formula & space group & system & method & remark & result & expt. \\
\hline
ThCr2Si2-type BaRu2As2 & I4/mmm & (001)-plane biaxial strain: -2.25% & DFT-PBE & - & density of electronic states g(E) within roughly 0.2 eV on either side of the Fermi level 0.441 states/eV per atom; E_strained − E_unstrained 11.11 meV/atom; direction-averaged in-plane stress σ_ip (positive for tension) -3.488 GPa & - \\
BaSnO2S & P4/mmm & at 3 GPa & PET-OMAD-S (machine-learned potential) & - & V/N 17 A^3/atom & - \\
V2Te3 & R-3 & +1% biaxial strain in the (0001) plane & DFT-PBE & - & density of electronic states g(E) within roughly 0.2 eV on either side of the Fermi level 0.996 states/eV per atom; spin polarisation near the Fermi level 91.44 %; highest spin moment of any atom 2.048 Bohr magnetons; E_strained − E_unstrained 1.170 meV/atom; direction-averaged in-plane stress σ_ip (positive for tension) 0.795 GPa & - \\
B1 LiCl & - & - & DFT (LDA) & - & average high-frequency dielectric constant 3.188; directionally averaged long-wavelength refractive index 1.786; signed birefringence (n_ε − n_ω) 0.000 & electronic permittivity = 2.76 (square of refractive index, labelled sodium D line), refractive index = 1.663 (at 589 nm, grain immersion in white light) \\
ScGe2GaTe5 & P3m1 & - & rVV10 & - & V/N 29 A^3/atom & - \\
Sc3InN4 & Cmmm & - & PET-MAD-S 1.6 (machine-learned potential) & - & V/N 12 A^3/atom & - \\
Sn9Si3O16 & C222 & (001)-plane biaxial strain: -3% & DFT-r2SCAN & - & computed energy band gap 1.0 eV & - \\
In3AlO6 & R3 & +2.4% biaxial (10-10) strain at constant perpendicular cell length & DFT-PBE & - & computed minimum direct band gap 1.328 eV & - \\
SrAl2ZrO6 & R32 & - & MACE-MPA-0 (machine-learned potential) & without LO-TO splitting & highest optical phonon frequency at Γ 766 1/cm & - \\
WMoSe3Te & P3m1 & - & HSE06@PBE & - & computed minimum direct band gap 1.600 eV & - \\
Pt3TeO6 & R3 & - & DFT-PBE & doubtful: it includes the strain energy of another functional's geometry & ΔE_f -0.2 eV atom⁻¹ & - \\
TiMoS4 & P-6m2 & - & DFT (LDA) & doubtful & density of electronic states g(E) within roughly 0.2 eV on either side of the Fermi level 0.223 states/eV per atom & - \\
InGaAsSb & Pmm2 & - & DFT-PBE & - & V/N 30 A^3/atom & - \\
CdSnSbBi & R3m & - & PET-OMAD-S (machine-learned potential) & - & frequency of the lowest Γ-point optical mode (negative values denote imaginary frequencies) 21.96 1/cm & - \\
TiNiAl & Amm2 & - & PET-OMat-S (machine-learned potential) & - & V/N 14 A^3/atom & - \\
InCl2 & Pnna & - & PET-OMat-S (machine-learned potential) & without LO-TO splitting & highest optical phonon frequency at Γ 314 1/cm & - \\
InGa4As2Sb3 & R3m & - & r²SCAN+rVV10 & doubtful & density of electronic states g(E) within roughly 0.2 eV on either side of the Fermi level 0.017 states/eV per atom & - \\
VSeTe & - & two-dimensional structure & r²SCAN+rVV10 & - & highest spin moment of any atom 1.241 Bohr magnetons & - \\
FePt9 & P-6m2 & - & DFT-PBE & - & density of electronic states g(E) within roughly 0.2 eV on either side of the Fermi level 1.505 states/eV per atom; spin polarisation near the Fermi level -0.99 %; highest spin moment of any atom 2.978 Bohr magnetons & - \\
SnTiSi2O8 & I-4m2 & - & SevenNet-l3i5 (machine-learned potential) & - & VRH shear modulus G 81.55 GPa; Hill-averaged Young's modulus 217.4 GPa; C11 373.9 GPa; C12 89.29 GPa; C13 155.1 GPa; C33 420.6 GPa & - \\
CuF2 & - & two-dimensional structure, +2.4% in-plane biaxial strain & DFT-r2SCAN & - & valence band maximum below the vacuum level 8.1 eV & - \\
Hf5NbC3N3 & P3m1 & (0001)-plane biaxial strain: +1% & DFT-PBE & - & density of electronic states g(E) within roughly 0.4 eV on either side of the Fermi level 0.260 states/eV per atom; E_strained − E_unstrained 3.648 meV/atom; direction-averaged in-plane stress σ_ip (positive for tension) 5.090 GPa & - \\
Li2Co3NbO8 & P63mc & +1.2% uniaxial strain along [11-20] & DFT-PBE & doubtful & hole conductivity effective mass (directional harmonic mean) 3.863 m₀ & - \\
ZrTiN2 & R-3m & in the ZrMoN2 lattice & DFT-PBE & - & density of electronic states g(E) within roughly 0.2 eV on either side of the Fermi level 0.419 states/eV per atom; average band velocity magnitude at E_F 6.353 10⁵ m/s & - \\
TaReSi & Ima2 & - & DFT-PBEsol & - & density of electronic states g(E) within roughly 0.4 eV on either side of the Fermi level 0.483 states/eV per atom & - \\
anatase-type SnO2 & I4_1/amd & (001)-plane biaxial strain: +1.2% & revPBE+D3(BJ) & without LO-TO splitting & highest optical phonon frequency at Γ 685 1/cm & unstrained SnO2 (rutile, P42/mnm): highest zone-centre phonon = 776 cm⁻¹ (single crystal, B2g, Raman) \\
AgLuS2 & R-3m & - & PET-MAD-S 1.6 (machine-learned potential) & - & VRH shear modulus G 15.78 GPa; Hill-averaged Young's modulus 44.58 GPa; C11 141.1 GPa; C12 63.34 GPa; C13 65.62 GPa; C33 102.5 GPa & - \\
Sn5MgSe6 & P4mm & - & rev-vdW-DF2 & - & density of electronic states g(E) within roughly 0.4 eV on either side of the Fermi level 0.234 states/eV per atom & - \\
TaSiGe2 & R3m & - & PET-MAD-S 1.6 (machine-learned potential) & - & ΔE_f 0.6 eV atom⁻¹ & - \\
Mg3HgO4 & Cmmm & -2.25% biaxial strain in the (100) plane & SCAN & - & E_strained − E_unstrained 10.26 meV/atom; direction-averaged in-plane stress σ_ip (positive for tension) -6.594 GPa & - \\
C3Si & P-4m2 & - & DFT-HSE06 & - & computed minimum direct band gap 3.222 eV & - \\
TiTaRu2 & P4/mmm & - & MACE-MPA-0 (machine-learned potential) & - & VRH shear modulus G 58.89 GPa; Hill-averaged Young's modulus 162.5 GPa; C11 325.0 GPa; C12 159.5 GPa; C13 203.0 GPa; C33 249.4 GPa & - \\